DFT results

With r2SCAN+D3(BJ)-ATM, we obtain for TiV<sub>5</sub>W<sub>2</sub> [I4/mmm, no. 139] a density of electronic states g(E) within roughly 0.4 eV on either side of the Fermi level of 1.340 states/eV per atom.
With HISS, we obtain for Zr<sub>4</sub>PN<sub>2</sub> [Cmcm, no. 63] a density of electronic states g(E) within roughly 0.4 eV on either side of the Fermi level of 0.360 states/eV per atom.
Calculations on cubic CrN with r²SCAN (remark: not the ground state) yield a density of electronic states g(E) within roughly 0.4 eV on either side of the Fermi level of 0.581 states/eV per atom, a spin polarisation of the electronic states near the Fermi level of 77.41 % and a highest spin magnetic moment among all atomic sites of 2.715 μ_B. In the lab, it shows an ordered moment of 2.4 μB (for Cr, in the orthorhombic phase below the Néel point, by neutron diffraction).
Calculations on HfGeS [P4/nmm, no. 129] with GGA-PBEsol yield a density of electronic states g(E) within roughly 0.4 eV on either side of the Fermi level of 0.194 states/eV per atom.
Calculations on ordered Ta<sub>0.5</sub>Nb<sub>0.5</sub>S<sub>2</sub> [I4<sub>1</sub>md, no. 109] with LDA yield a density of electronic states g(E) within roughly 0.4 eV on either side of the Fermi level of 0.542 states/eV per atom.
With HSE, we obtain for MoNi<sub>7</sub> [Amm2, no. 38] a density of electronic states g(E) within roughly 0.4 eV on either side of the Fermi level of 0.673 states/eV per atom.
With HSE, we obtain for a neutral tungsten monovacancy (site 4 of 4) in W<sub>5</sub>Mo<sub>7</sub> [P2/m, no. 10] (24-atom cell) a density of electronic states g(E) within roughly 0.4 eV on either side of the Fermi level of 0.437 states/eV per atom.
Calculations on Sr<sub>2</sub>NiPt<sub>5</sub>Ga<sub>8</sub> [Cm, no. 8] (middle pair) with r²SCAN yield a density of electronic states g(E) within roughly 0.4 eV on either side of the Fermi level of 0.415 states/eV per atom.
With r²SCAN, we obtain for a neutral Ru vacancy (site 1 of 4) in Ti3Ru8Al5 [I4mm] (32-atom cell) a density of electronic states g(E) within roughly 0.4 eV on either side of the Fermi level of 0.594 states/eV per atom.
Calculations on a neutral lanthanum monovacancy in LaRh<sub>2</sub>Cu<sub>4</sub> [I4/mmm, no. 139] (28-atom cell) with HSE (remark: doubtful: the cells may be in different spin or electronic states, so their differences needn't come from the stated change) yield a density of electronic states g(E) within roughly 0.4 eV on either side of the Fermi level of 0.556 states/eV per atom.
With r²SCAN, we obtain for neutral antisite niobium on the ruthenium sublattice (site 2 of 2) in Nb<sub>5</sub>Ru<sub>3</sub> [P4/mmm, no. 123] (32-atom cell) a density of electronic states g(E) within roughly 0.4 eV on either side of the Fermi level of 0.921 states/eV per atom.
With SCAN, we obtain for neutral antisite calcium on the copper sublattice (5-fold site) in CaCu<sub>2</sub>P<sub>2</sub> [P4/nmm, no. 129] (30-atom cell) a density of electronic states g(E) within roughly 0.4 eV on either side of the Fermi level of 0.238 states/eV per atom.
Calculations on Mg<sub>4</sub>Ni<sub>5</sub>Sn<sub>6</sub> [Cm, no. 8] with rev-vdW-DF2 yield a density of electronic states g(E) within roughly 0.4 eV on either side of the Fermi level of 0.464 states/eV per atom.
Calculations on tin on the indium site (site 1 of 2) in FeRh<sub>4</sub>ZnIn<sub>2</sub> [P4/mmm, no. 123] (12.5% Sn) with GGA-PBEsol yield a density of electronic states g(E) within roughly 0.4 eV on either side of the Fermi level of 0.544 states/eV per atom, a spin polarisation of the electronic states near the Fermi level of -52.63 %, a total magnetization of the cell of 17.32 μ_B and a highest spin magnetic moment among all atomic sites of 3.288 μ_B.
Calculations on a neutral oxygen monovacancy (site 4 of 8) in quadruple perovskite BiMn<sub>7</sub>O<sub>12</sub> [Cm, no. 8] (40-atom cell) with GGA-PBEsol yield a density of electronic states g(E) within roughly 0.4 eV on either side of the Fermi level of 0.410 states/eV per atom, a spin polarisation of the electronic states near the Fermi level of -7.77 %, a total magnetization of the cell of 55.41 μ_B and a highest spin magnetic moment among all atomic sites of 3.754 μ_B.
With r²SCAN, we obtain for Sr<sub>2</sub>AgGe<sub>2</sub> [C2/m, no. 12] a density of electronic states g(E) within roughly 0.4 eV on either side of the Fermi level of 0.369 states/eV per atom.
Calculations on Y<sub>6</sub>TaO<sub>12</sub> [R-3, no. 148] with r2SCAN-L yield a density of electronic states g(E) within roughly 0.4 eV on either side of the Fermi level of 0.598 states/eV per atom.
With r²SCAN, we obtain for Sr<sub>6</sub>Zn<sub>5</sub>Al [Cmmm, no. 65] a density of electronic states g(E) within roughly 0.4 eV on either side of the Fermi level of 0.650 states/eV per atom.
Calculations on GeSi4C2 [Cm] with LDA yield a density of electronic states g(E) within roughly 0.4 eV on either side of the Fermi level of 0.180 states/eV per atom.
With HSEsol+SOC, we obtain for orthorhombic perovskite NaOsO<sub>3</sub> a density of electronic states g(E) within roughly 0.4 eV on either side of the Fermi level of 0.346 states/eV per atom.
Calculations on a neutral Sb vacancy (4-fold site) in Ca2Rh4InSb3 [P-4m2] (30-atom cell) with HSEsol yield a density of electronic states g(E) within roughly 0.4 eV on either side of the Fermi level of 0.447 states/eV per atom.
With LDA, we obtain for Ti<sub>5</sub>MoMn<sub>6</sub> [Immm, no. 71] a density of electronic states g(E) within roughly 0.4 eV on either side of the Fermi level of 0.931 states/eV per atom.
With HSE, we obtain for a neutral Mg interstitial in SrMg8Zn4 [C2/m] (26-atom cell) a density of electronic states g(E) within roughly 0.4 eV on either side of the Fermi level of 0.300 states/eV per atom.
With r²SCAN, we obtain for Au substituting for Co in MnCo2Al [Fm-3m] (1 in 16) a density of electronic states g(E) within roughly 0.4 eV on either side of the Fermi level of 0.620 states/eV per atom, a spin polarisation of the electronic states near the Fermi level of 21.54 %, a total magnetization of the cell of 34.77 μ_B and a highest spin magnetic moment among all atomic sites of 3.054 μ_B.
Calculations on iron on the cobalt site (site 1 of 4) in Co<sub>3</sub>Pd<sub>2</sub> [P-6m2, no. 187] (16.7% Fe) with SOGGA yield a density of electronic states g(E) within roughly 0.4 eV on either side of the Fermi level of 1.114 states/eV per atom, a spin polarisation of the electronic states near the Fermi level of -56.99 %, a total magnetization of the cell of 12.61 μ_B and a highest spin magnetic moment among all atomic sites of 2.705 μ_B.
Calculations on gallium on the germanium site in ordered LaCoGe<sub>0.5</sub>Si<sub>0.5</sub> [P4mm, no. 99] (1 in 4) with SOGGA (remark: doubtful: the average over energy may be far from the value at the Fermi level itself, and can even change the other way) yield a density of electronic states g(E) within roughly 0.4 eV on either side of the Fermi level of 0.733 states/eV per atom and a spin polarisation of the electronic states near the Fermi level of 10.51 %.
Calculations on TaWRu<sub>2</sub>Co<sub>4</sub> [P4mm, no. 99] with r²SCAN yield a density of electronic states g(E) within roughly 0.4 eV on either side of the Fermi level of 0.781 states/eV per atom.
With r²SCAN, we obtain for oxygen on the nitrogen site (site 4 of 7) in Hf<sub>4</sub>Zr<sub>2</sub>TiN<sub>7</sub> [R3m, no. 160] (4.76% O) a density of electronic states g(E) within roughly 0.4 eV on either side of the Fermi level of 0.328 states/eV per atom.
Calculations on Ru<sub>2</sub>CoCu<sub>2</sub>Al<sub>5</sub> [P4mm, no. 99] with r2SCAN+rVV10 yield a density of electronic states g(E) within roughly 0.4 eV on either side of the Fermi level of 0.383 states/eV per atom, a spin polarisation of the electronic states near the Fermi level of 0.93 % and a highest spin magnetic moment among all atomic sites of 0.661 μ_B.
With r2SCAN+rVV10+SOC, we obtain for Y substituting for Ti in B2 TiRu [Pm-3m] (1 in 16) a density of electronic states g(E) within roughly 0.4 eV on either side of the Fermi level of 0.252 states/eV per atom.
Calculations on CoAl<sub>3</sub> [P-1, no. 2] with r2SCAN+rVV10 yield a density of electronic states g(E) within roughly 0.4 eV on either side of the Fermi level of 0.261 states/eV per atom.
With r²SCAN, we obtain for zinc on the silicon site in CsCl-type CoSi (1 in 16) a density of electronic states g(E) within roughly 0.4 eV on either side of the Fermi level of 0.260 states/eV per atom, a spin polarisation of the electronic states near the Fermi level of -21.16 %, a total magnetization of the cell of 14.11 μ_B and a highest spin magnetic moment among all atomic sites of 0.953 μ_B.